dhcp Pr (P63/mmc): calculated and measured properties

### C33
| source | value | notes |
|---|---|---|
| experiment | 57.4 GPa | hexagonal, single crystal, 298 K |
| r2SCAN meta-GGA | 61 GPa | calculated |

### Transverse speed of sound
| source | value | notes |
|---|---|---|
| experiment | 1410 m/s, or 1.41 km/s | - |
| experiment | 1.437 km/s | 293 K |
| experiment | 1.51 km/s | - |
| r2SCAN meta-GGA | 1.58 km/s | calculated |

### C44
| source | value | notes |
|---|---|---|
| experiment | 13.6 GPa | hexagonal, single crystal, 298 K |
| experiment | 13.59 GPa | α, double close-packed hexagonal, 300 K |
| r2SCAN meta-GGA | 14.3 GPa | calculated |

### Poisson's ratio
| source | value | notes |
|---|---|---|
| experiment | 0.281 | polycrystal, 295 K |
| experiment | 0.305 | α |
| experiment | 0.289 | α, double close-packed hexagonal |
| r2SCAN meta-GGA | 0.28 | calculated |

### Shear modulus
| source | value | notes |
|---|---|---|
| experiment | 13.5 GPa | low reliability |
| experiment | 15 GPa | 0 K |
| r2SCAN meta-GGA | 16 GPa | calculated |